DFT results

With r²SCAN+SOC, we obtain for the Ru3Nb2Ti (110) surface (No. 123) (film 6.4 angstroms in thickness) an electronic density of states near the Fermi level (within about 0.2 eV) of 0.756 states/eV per atom.
Calculations on Sn2AgMgSr (No. 119) with HSE06 yield an electronic density of states near the Fermi level (within about 0.2 eV) of 0.194 states/eV per atom.
Calculations on Ta8V8Fe5Co3 (P422) with r²SCAN+rVV10 yield a V/N of 13.9 Å³/atom.
Calculations on MoCsO3 (No. 11) with BLYP yield a magnetic moment per atom of 0.20 Bohr magnetons per atom.
Calculations on Sn replacing Bi in Bi2SrO4 (No. 166) (1/8 substitution) with PET-OMat-S+D3(BJ) (machine-learned potential) yield a substitution energy E_sub of -0.36 eV.
Calculations on monoclinic Ga2S3 (No. 9) with HSE06 yield a calculated largest eigenvalue gap in the neighborhood of the Fermi level of 2.922 eV and a calculated energy of the lowest unoccupied state relative to the highest occupied state of 2.922 eV. Experimentally, it has a band gap of 3.05 eV (monoclinic, single crystal, 300 K, thermoreflectance).
Calculations on GaNi2Y (No. 194) with MACE-MPA-0 (machine-learned potential) yield an elastic stiffness constant C44 of 42.94 GPa, a Poisson's ratio (Hill) of 0.276, a longitudinal sound velocity v_l (polycrystalline) of 4.612 km/s, a transverse sound velocity v_t of the polycrystalline aggregate of 2.567 km/s and a θ_D from elastic constants of 333.1 K.
With PBEsol, we obtain for Bi replacing Sn (next to 2 Ag and 5 Au) in Sn2In6AgAu7 (No. 25) (1/4 substitution) (remark: doubtful) a substitution energy E_sub of 0.28 eV.
With PBEsol, we obtain for BaTeS2 (P4mm) an electronic density of states near the Fermi level (within about 0.4 eV) of 0.190 states/eV per atom.
Calculations on Au replacing Ni in NiIr (No. 166) (1/16 substitution) with LDA (remark: doubtful: it includes the strain energy of another functional's geometry) yield a substitution energy E_sub of 0.87 eV.
Calculations on the TiZrO4 (100) surface (No. 113) (film 4.7 angstroms in thickness) with rigid-ion Morse (force field) yield a surface energy γ of 2.11 J m⁻².
With PBEsol, we obtain for a (10-10)-oriented film of CaBa5 (~13 Å slab cut parallel to {11-20} of the hexagonal parent structure, with Sr occupying the outermost Ba sites) an average nearest-neighbor distance ⟨d_NN⟩ of 4.130 Å, a distance between the outermost atomic planes of 10.58 Å and a distance from a substituted site to the nearest host atom in the film of 4.095 Å.
Calculations on the (100) surface of V5Mo (Cmmm) (8.5 Å film) with LDA yield an electronic density of states near the Fermi level (within about 0.2 eV) of 1.452 states/eV per atom.
With WC, we obtain for Ag replacing Au in purple plague (Al2Au) (No. 225) (1/8 substitution) an electronic density of states near the Fermi level (within about 0.4 eV) of 0.294 states/eV per atom.
With HSE06, we obtain for a neutral Al monovacancy in GaAl (No. 166) (biaxially strained by -1.5% in the (0001) plane ({111} in cubic notation), cell of 32 atoms, aluminum-rich conditions) (remark: doubtful: it includes the strain energy of another functional's geometry) a ΔE_f of -0.02 eV.
Calculations on Pd substituting for Co in La6IrCo (R-3) (1 in 4) with r2SCAN yield an a of 6.893 Å, a unit-cell parameter c of 20.10 Å, an average nearest-neighbor distance at the 6-coordinate dopant site of 2.961 Å and a relative variation of the volume per atom of 0.717 %.
Calculations on the Ge2Bi2Se5 (010) surface (No. 8) (film 11.5 angstroms in thickness) with HSEsol yield a CBM depth below vacuum of 3.73 eV.
With vdW-DF3-opt1, we obtain for the Pb2CaTe3 (010) surface (No. 71) (film 6.4 angstroms in thickness) (remark: doubtful: it includes the strain energy of another functional's geometry) a surface energy γ of 0.31 J m⁻².
With HSE06, we obtain for In replacing Sn in SnGe5Si2 (No. 25) (1/4 substitution) a substitution energy E_sub of 0.67 eV.
Calculations on the (101) surface of RhNi2Al3 (P4/mmm) (13.8 Å film) with TM (remark: doubtful: it includes the strain energy of another functional's geometry) yield a surface energy γ of 2.71 J m⁻².
With r²SCAN+rVV10, we obtain for Ta2TiHfSe8 (No. 2) an average distance from Hf to its 6 nearest neighbors of 2.639 Å.
With r²SCAN+rVV10, we obtain for the Ag5Ti2 (110) surface (No. 139) (film 6.1 angstroms in thickness) (remark: doubtful: it includes the strain energy of another functional's geometry) a surface energy γ of 1.70 J m⁻².
Calculations on CoHf2Si2 (No. 12) with r2SCAN yield a heat of formation of -0.84 eV per atom.
Calculations on perovskite FeYO3 with PBEsol yield a magnetic moment per atom of 0.56 Bohr magnetons per atom.
With r2SCAN, we obtain for Si replacing C in Al2Mn2YC (No. 123) (1/4 substitution) a substitution energy E_sub of -0.15 eV.
With r²SCAN+rVV10, we obtain for In replacing Sn (site 2 of 2) in Sn2Hf3S5Se5 (No. 156) (1/6 substitution) (remark: doubtful: the moment doesn't fit the electron count, so bands are partly filled on this k-mesh) a net spin magnetization integrated over the cell of 0.750 Bohr magnetons and a max. atomic spin moment m_s of 0.189 Bohr magnetons.
Calculations on Si5CGe4 (I-4) with PET-MAD-S 1.6 (machine-learned potential) yield an elastic stiffness constant C44 of 80.80 GPa, a Poisson's ratio (Hill) of 0.223, an empirically estimated Vickers hardness of 9.873 GPa, a longitudinal sound velocity v_l (polycrystalline) of 6.784 km/s, a transverse sound velocity v_t of the polycrystalline aggregate of 4.051 km/s and a θ_D from elastic constants of 505.1 K.
Calculations on the HfCu2Ba2S5 (010) surface (No. 12) (film 7.8 angstroms in thickness) with PBEsol yield a CBM depth below vacuum of 2.93 eV.
With MACE-MPA-0 (machine-learned potential), we obtain for a neutral Cu vacancy (site 1 of 5) in YHfCu10 (Pmmm) (24-atom cell, from the pure elements) a ΔE_f of 0.91 eV.
Calculations on NiPtCaGe2 (No. 22) with HSE06 yield a calculated band-gap energy of 0.00 eV.
With r2SCAN, we obtain for the neutral Ar interstitial in NbSeO5 (No. 1) (28 atoms per supercell, pure elements as reference) (remark: doubtful: it includes the strain energy of another functional's geometry) a ΔE_f of 1.82 eV.
With MACE-MPA-0 (machine-learned potential), we obtain for GaAl5Sr (No. 99) a highest Gamma-point phonon wavenumber of the calculated cell of 345.7 cm^-1.